Calculated properties

Within SevenNet-l3i5 (machine-learned potential), CoNiGeSi3 [R3m] (+1.6% uniaxial strain along [0001], other dimensions held) (remark: without LO-TO splitting) is found to have a highest-frequency Γ mode without LO–TO splitting of 342 cm⁻¹.
Ba2ErPO6 [Fm-3m] was studied in PBEsol, where its crystallographic density Dx equals 7.477 g/cm3, its mean NN distance equals 2.014 Å, its lattice parameter a equals 7.965 Å and its average P-site bond length (6 nearest neighbors) equals 1.750 Å.
SrCu4As2 [R-3m] was studied in HSE06, where its V/N equals 17 Å^3/atom. In the lab, it shows a volume of 17.08 Å³/atom (diffraction).
Mo2Pt2Se7Te [P3m1] was studied in rVV10, where its C33 equals 36.84 GPa, its C44 equals 13.24 GPa and its Poisson's ratio νH in the Hill approximation equals 0.295.
LaCuAs [P63/mmc] was studied in HISS, where its calculated electronic band gap equals 0.0 eV.
Within HSE06, Ni2Al3 [P63/mmc] is found to have an electronic DOS in a window of about ±0.2 eV centered on the Fermi energy of 0.328 states/eV per atom.
MgInAlSe3S [P1] was studied in HSE06 (remark: doubtful: it includes the strain energy of another functional's geometry), where its MgInAlSe4–MgInAlS4 mixing energy (I-4 endmembers as reference) equals 2.511 meV per atom.
Within HSE06+D3, AgH4MoNSe4 [I-4] (remark: without LO-TO splitting) is found to have a highest-frequency Γ mode without LO–TO splitting of 3403 cm⁻¹.
Ta3C2S [P63/mmc] was studied in PBEsol, where its minimum optical phonon frequency ω_min at the Γ point (imaginary modes negative) equals 58.55 cm⁻¹, its phonon contribution to the basal-plane electrical resistivity at 300 K equals 32.68 μΩ·cm, its phonon contribution to the c-axis resistivity at 300 K equals 33.09 μΩ·cm, its electron-phonon coupling strength λ equals 0.685 and its electron mean free path (EMFP) at 300 K equals 4.170 nm.
Within r²SCAN, CaIrZn [Imma] is found to have a ΔHf of -0.5 eV atom⁻¹.
Cs2HgPbS4 [C2] was studied in PBEsol, where its electron band mass equals 0.46 mₑ.
ZrSnC2 [P3m1] was studied in PBEsol on HSE06 bands with spin–orbit coupling, where its electron mobility averaged over all directions at 300 K equals 251.3 cm2/V·s, its 300 K electron mobility parallel to the basal plane equals 374.8 cm2/V·s, its μe along c at 300 K equals 4.407 cm2/V·s, its one-third of the trace of the hole mobility tensor at 300 K equals 41.97 cm2/V·s, its μh,ab (300 K) equals 23.82 cm2/V·s and its 300 K hole mobility along the crystallographic c axis equals 78.28 cm2/V·s.